crystal; space group; case; functional; remark; theoretical bandgap [eV]; lab value
AsLi6Sb; No. 129; superlattice with 2/2 periodicity; r2SCAN+D3(BJ); -; 1.29; -
lithium niobite; No. 160; -; DFT (LDA); -; 1.72; -
In3NbO4; Imm2; -; AM05; -; 1.37; -
C2GeSi7; R3m; -; HSE12s+SOC; -; 0.00; -
MoTa3; Immm; at 8 GPa; DFT (LDA); -; 0.00; -
Hf2S4SeSnTe; No. 8; shear strain of +2.25% between the [100] and [010] directions; HSE06+D3(BJ); doubtful; 0.46; -
CuNZr2; No. 160; -; DFT-PBEsol; -; 0.00; -
NbNiSn; No. 216; at 4.5 gigapascals; DFT-HSE06; -; 0.00; -
Ge2Si4Ti2W; No. 21; -; DFT-HSE06; -; 0.00; -
BaPdTe; F-43m; -; r2SCAN-L; -; 0.86; -
CuSc4AlTe8; P-42m; -; DFT-PBEsol; -; 0.80; -
BrH3S; No. 160; uniaxially strained by -1.5% along [1-100]; r2SCAN+D3(BJ); doubtful: it relaxed to a cell whose proportions differ from the given one's by over 8%; 4.81; -
thallous hexafluorophosphate; No. 166; (0001)-plane biaxial strain: +1.6%, cell clamped out of plane; optB88-vdW; -; 5.92; -
MoSi2Ti5; No. 115; -; DFT-PBEsol; -; 0.00; -
InMg2Pd3; No. 164; -; HSEsol; -; 0.00; -
ZnZr; P-3m1; on the lattice of MgZr; DFT-HSE06; -; 0.00; -
Ir3Ge; I4/mcm; -; DFT-HSE06; -; 0.00; -
CdO3Sr2; No. 164; -; DFT-PBEsol; -; 2.17; -
BiS2Sc3Te4; No. 160; -; HISS; -; 1.55; -
Mg3SSe2; Immm; -; DFT-HSE06; -; 2.89; -
Hf2RuN; Immm; -; DFT-HSE06; -; 0.00; -
PbS2Se2Ti; No. 156; using the SnTiS2Se2 cell parameters; DFT (LDA); -; 0.00; -
CsRb2Ir3O6; Cm; -; DD-r2SCANH; -; 3.61; -
γ′-gallium monoselenide; -; (0001) plane strained biaxially by -4.5%; HSE06+D3; -; 2.41; unstrained GaSe (layered bulk, P-6m2): band gap 2.1 eV (photoluminescence)
C15 TaV2; No. 227; (111) plane strained biaxially by +0.8%; HISS; -; 0.00; unstrained TaV2 (C-15, Fd-3m): band gap 0 eV (a metal, no gap)
AlGe2Sb; I-42d; -; DFT-HSE06; -; 0.79; -
As4BaMg2Sr3; No. 8; using the BaSr3Mg2P4 cell parameters; LMBJ; -; 1.56; -
BaCu2S2; No. 141; (001)-plane biaxial strain: -3%, cell clamped out of plane; DFT-HSE06; -; 2.61; unstrained BaCu2S2 (phase not stated): band gap 2.3 eV
magnesium hexafluorostannate; No. 225; -; r2SCAN0; -; 8.89; -
Mg4LiAg2; R-3m; -; HSEsol+SOC; -; 0.00; -
Ga2N6Sc3Y; No. 10; -; rVV10; -; 0.33; -
Ga4NP3; Pmm2; -; HSEsol; -; 0.57; -